DFT results

Crystal, Symmetry, Case, Functional, Result, experiment
ordered GeSe₀.₅S₀.₅, "Pmc2₁, No. 26", "isolated sheet, 1 monolayer", rev-vdW-DF2, VBM depth below vacuum 4.8 eV, "GeSe0.5S0.5 (alloy, Pnma): ionisation energy 5.6 eV (XPS)"
CdHgSeTe, R3m, "(11-20) surface, 6.7 Å film", rev-vdW-DF2, VBM depth below vacuum 5.3 eV, -
NbTaSi2, Amm2, -, RPBE, average DOS within approximately ±0.2 eV of the Fermi level 0.380 states/eV per atom; ⟨vF⟩ 6.894 10⁵ m/s, -
B20 cobalt monosilicide, "P2₁3, No. 198", "Ni(Co) defect, substitution level 1/16", PBEsol, a 4.390 Å; mean distance between the dopant and its 13 nearest neighbours 2.520 Å; ΔV/V (per-atom volumes) 0.224 %, -